First-principles data

[PW91] zinc tin bromide ZnSnBr6, sheet, in-plane strain: +2%, biaxial: ionization potential = 7.31 eV
[PBE0@PBE] Ga7AlP3As5 (space group Cm), +1.6% biaxial strain in the (001) plane, other dimensions held: calculated band gap = 2.16 eV
[PBE+D3(BJ)] α-quartz SiO2 (space group P3121) (remark: doubtful): hole mass (harmonic mean over directions) = 3.230 m_e
[GGA-PBE] lithium beryllium phosphide LiBeP (space group P4/nmm), (001) biaxial strain, ε∥ = +1.5%, ε⊥ = 0: energy relative to the unstrained cell = 3.055 meV/atom, mean in-plane stress, positive in tension = 2.542 GPa
[GGA-PBE] defect chalcopyrite cadmium gallium telluride: lattice constant a = 6.265 Å, lattice constant c = 12.01 Å, density = 5.371 g/cm³, mean distance to the nearest neighbour = 2.701 Å [observed: a = 6.093, c = 11.81 Å (defect chalcopyrite, 298 K), density 5.77 g/cm³ (defect chalcopyrite)]
[GGA-PBE] Ho-Fe-Ga compound HoFe2Ga3 (space group Cmcm): volume = 16.2 Å³ per atom
[GGA-PBEsol] Ga2AsN (space group Cm): volume = 16.1 Å³ per atom
[r²SCAN] Cu-Pt compound CuPt (space group P4/mmm), +1.5% shear deformation between [100] and [001]: mean distance to the nearest neighbour = 2.564 Å, shortest distance from Pt to its first shell of neighbours = 2.618 Å, longest distance from Pt to its first shell of neighbours = 2.838 Å
[r²SCAN] yttrium scandium indium nitride YSc2In2N5 (space group I4/mmm): energy relative to the I4mm order = -9.872 meV/atom
[r²SCAN] zirconium tungsten molybdenum nitride Zr2WMoN4 (space group Cm), +1% (001) biaxial strain: density of states within about 0.2 eV of the Fermi level = 0.282 states/eV per atom, energy relative to the unstrained cell = 4.114 meV/atom, mean in-plane stress, positive in tension = 6.127 GPa
[GLLB-SC] sodium aluminum phosphide Na3AlP2 (space group C2/c): mean electron effective mass = 0.55 electron masses
[PBE0@PBE] sodium bismuth disulfide (NaBiS2) (space group R-3m), at 4.5 GPa: calculated band gap = 2.70 eV [observed: NaBiS2 (alloy, Fm-3m): band gap 1.4 eV (nanostructure, optical absorption)]